Calculated properties

- ZnSiN₂ (P-6m2): optB86b-vdW volume per atom 11.7 Å³/atom
- Sc₂MnAlO₆ (P4/mmm), 8 GPa: GGA-PBEsol volume per atom 9.3 Å³/atom
- InNa₃S₂ (Pmmm): r²SCAN volume per atom 27.8 Å³/atom
- KLaHf₂O₆ (P4/mmm): GGA-PBEsol volume per atom 13.6 Å³/atom
- kyanite (Al2SiO5) (P-1): PBE+D3 volume per atom 9.3 Å³/atom; vs expt.: volume 9.14 Å³/atom (diffraction)
- HfN (P63/mmc): SCAN volume per atom 11.4 Å³/atom; vs expt.: HfN (Fm-3m): volume 11.53 Å³/atom (diffraction)
- Ag₂BiPO₆ (R3), +2.4% axial strain in the [0001] direction: LDA volume per atom 12.1 Å³/atom
- Hf₂ZrTiSi₄ (Pm): GGA-PBEsol volume per atom 16.3 Å³/atom
- HfSSe (P-3m1), 2 GPa: optB88-vdW volume per atom 22.8 Å³/atom
- ordered Si₀.₆₂₅Ge₀.₃₇₅ (P-43m): GFN1-xTB (tight binding) volume per atom 22.8 Å³/atom
- In₂GaP₃ (Imm2): PET-MAD-S 1.6 (machine-learned potential) volume per atom 23.8 Å³/atom
- Na2WO4 (Fd-3m): MACE-MPA-0 (machine-learned potential) volume per atom 14.3 Å³/atom; vs expt.: volume 13.59 Å³/atom (298 K, diffraction)
- Hf₂Ta₃V₂C₇ (R3m), (0001) in-plane biaxial strain of -1.2%: GGA-PBEsol volume per atom 10.5 Å³/atom
- SrSnN₂ (P4/nmm): GGA-PBE volume per atom 17.1 Å³/atom
- Ag₆Cu₆Sn₃Sb (Pmm2), (001) in-plane biaxial strain of -1.5%: GGA-PBEsol volume per atom 16.2 Å³/atom
- Cu: GGA-PBEsol volume per atom 11.4 Å³/atom; vs expt.: volume 11.81 Å³/atom (diffraction)